NiSi (Pmmn): theory against experiment

Bulk modulus. Calculations give 188.4 GPa with PBEsol, 148.2 GPa with optB88-vdW, 189.6 GPa with HSE06, 170.4 GPa with PBE, 179.9 GPa with PET-OMAD-S (machine-learned potential) and 185.4 GPa with r2SCAN. Measurements give 162 GPa (powder, 300 K, diamond anvil cell XRD to 44 GPa).